ZrW3S7Te (No. 156), 1 GPa
functional: HSE06+D3(BJ)
calculated bandgap: 0.00 eV

Cd2PbSTe2 (No. 44), (001) biaxial strain, ε = +0.5%
functional: DD-PBE0
calculated bandgap: 1.62 eV

rhombohedral NiLaO3, (0001) biaxial strain, ε = +1.5%
functional: HSE
calculated bandgap: 0.00 eV
experiment: unstrained NiLaO3 (R-3c): band gap 0 eV (a metal, no gap)

Zn3S2Se (No. 186), 2 GPa
functional: evGW0@r2SCAN
calculated bandgap: 3.33 eV

Cr2Nb2RuN5 (No. 44)
functional: HSE12
calculated bandgap: 0.00 eV

NiPt (Pmma), at 3 GPa
functional: GGA-PBEsol
calculated bandgap: 0.00 eV
experiment: Pt0.5Ni0.5 (alloy, disordered fcc, Fm-3m) at ambient pressure: band gap 0 eV (a metal, no gap)

Sn2SeTe (No. 31), uniaxial [100] strain of +0.8%
functional: rev-vdW-DF2
calculated bandgap: 0.31 eV

sulfur (No. 14)
functional: revM06
calculated bandgap: 4.96 eV
experiment: S (native sulfur, Fddd): band gap 2.6 eV (approximate)